Calculated properties

MgGeN2 in R-3m, +0.5% uniaxial strain along [11-20] | LDA | calculated band gap 2.2 eV [observed: MgGeN2 (Pna21): band gap 4.28 eV (film, optical transmittance)]
Ta$_{2}$Mo in C2/m | HSE06 | calculated band gap 0.0 eV
AuAl$_{6}$Si$_{2}$ in P$\bar{6}$2m | HSE06 | calculated band gap 0.0 eV
Mo2SnC in P-6m2 | r2SCAN | calculated band gap 0.0 eV
ordered Sc$_{0.75}$In$_{0.25}$N in Cmmm, +4.5% biaxial strain parallel to (001), zero out-of-plane strain | DSH | calculated band gap 1.9 eV
CaIn2TiO6 in R3 | DD-r2SCANH | calculated band gap 5.2 eV
Cu$_{2}$MnSiSe$_{4}$ in I$\bar{4}$2m | HSE06 | calculated band gap 1.8 eV
beta-TiCu$_{3}$, uniaxial strain ∥ [010]: -3%, transverse dimensions constant | AM05 | calculated band gap 0.0 eV
FrGaO$_{2}$ in I$\bar{4}$2d, -3.6% (001) biaxial strain | HSE12 | calculated band gap 5.1 eV
LaCuOTe in P4/nmm | TASK | calculated band gap 1.9 eV [observed: band gap 2.4 eV (indirect)]
ScGaAlN$_{3}$ in P3m1 | PBEsol | calculated band gap 1.3 eV
Ba$_{3}$In$_{2}$O$_{5}$Se in P4/mmm | evGW@r2SCAN | calculated band gap 2.3 eV
Ba$_{5}$V$_{4}$O$_{15}$ in P$\bar{3}$m1, using the Ba$_{5}$Nb$_{4}$O$_{15}$ cell parameters | HSE06 | calculated band gap 2.6 eV
Hf$_{2}$Zr$_{3}$N$_{4}$ in P$\bar{3}$m1 | PBEsol | calculated band gap 0.0 eV
Sr$_{2}$B$_{2}$S$_{5}$ in P1 | HSE06 | calculated band gap 3.7 eV
V$_{4}$Ni in C2/m, -3% (001) biaxial strain | HSE06 | calculated band gap 0.0 eV
Tl2PtCl6 in #225 | HSE06 | calculated band gap 2.7 eV
Sr3PbS4 in Pm-3m | r2SCAN | calculated band gap 1.8 eV
AgAu$_{2}$In in P4/mmm | MGGAC | calculated band gap 0.0 eV
CoBr$_{3}$ (cobalt(III) bromide) in C2/m, using the IrBr$_{3}$ cell parameters | WC | calculated band gap 0.7 eV
SrVAsO$_{6}$ in P312 | TASK | calculated band gap 2.3 eV
WPt$_{2}$Ni in I4/mmm, using the TaPt$_{2}$Ni cell parameters | HISS | calculated band gap 0.0 eV
ordered Sn$_{0.25}$Si$_{0.25}$Ge$_{0.5}$ in Pmm2, uniaxial strain ∥ [100]: -2.4%, transverse dimensions constant | HSE06 | calculated band gap 0.0 eV
Cu$_{2}$CdSiSe$_{4}$ in Pmn2$_{1}$, uniaxial strain ∥ [100]: +2%, transverse dimensions constant | LDA+U | calculated band gap 0.6 eV
ZrWSn$_{2}$S$_{8}$ in C2/m | BEEF-vdW | calculated band gap 0.0 eV
Ca2In4S5O3 in Cm | DSH+SOC | calculated band gap 2.7 eV
Sn$_{2}$PtS$_{3}$Se$_{3}$ in P3m1, uniaxial strain ε = +2.4% along [0001] | HISS | calculated band gap 1.2 eV
ZrWNb$_{2}$ in Fm$\bar{3}$m | PBEsol | calculated band gap 0.0 eV
SrSnF6 (strontium tin fluoride) in No. 148, constrained to the BaSnF6 lattice | HSE06 (remark: doubtful) | calculated band gap 7.1 eV
InMnGaF6 in P312, +3% biaxial strain in the (0001) plane | HSE06 (remark: doubtful: two programs disagree under PBEsol) | calculated band gap 4.5 eV
Zr$_{2}$Ti$_{3}$VO$_{2}$ in Imm2, uniaxial strain ε = -3.6% along [010] | HSE12s | calculated band gap 0.0 eV
Cd$_{2}$La$_{2}$Sb$_{2}$N in I4/mmm, using the Mg$_{2}$La$_{2}$Sb$_{2}$N cell parameters | HSE06 | calculated band gap 0.0 eV